Calculated properties

## InAlPAs (space group P3m1)
GW (G0W0@PBE) results
calculated E_gap: 1.97 eV

## MnCl2 (space group C2/m)
DFT-PBE results
calculated E_gap: 1.89 eV

## PtNiGeSi (space group P4mm), +4.5% biaxial (010) strain at constant perpendicular cell length
DFT-PBE results
calculated E_gap: 0.00 eV

## Pb2SSe, sheet, -1% uniaxial strain in its plane, at right angles to a shortest lattice vector
DFT-PBE results
calculated E_gap: 1.37 eV

## ordered Ga0.8Al0.2As (space group Cm)
DFT-PBE results
calculated E_gap: 0.45 eV
measured: Ga0.8Al0.2As (alloy, F-43m): band gap = 1.7 eV (film, host layers of quantum well solar cell)

## Hf2ZrTiO8 (space group P-42m)
GW (G0W0@PBE) results
calculated E_gap: 5.29 eV

## 1T-HfS2 (space group P-3m1)
r²SCAN+rVV10 results
calculated E_gap: 1.16 eV
measured: band gap = 2.0 eV (1T layered)

## AlSb
HSEsol results
calculated E_gap: 1.79 eV
measured: band gap = 1.65 eV (zincblende)

## cubic ZnS, +3% biaxial (001) strain at constant perpendicular cell length
HSE06@PBE results
calculated E_gap: 3.03 eV
measured: unstrained ZnS (sphalerite, F-43m): band gap = 3.6 eV (at Γ)

## NaNbO3 (space group Pm-3m)
HSE06@PBE results
calculated E_gap: 3.58 eV
measured: band gap = 3.29 eV (cubic perovskite)

## GaAlSb2 (space group P-4m2)
HSE06@PBE results
calculated E_gap: 1.00 eV

## WMoS3Se (space group P3m1), -4.5% uniaxial strain along [0001], other dimensions held
DFT-PBEsol results
calculated E_gap: 0.44 eV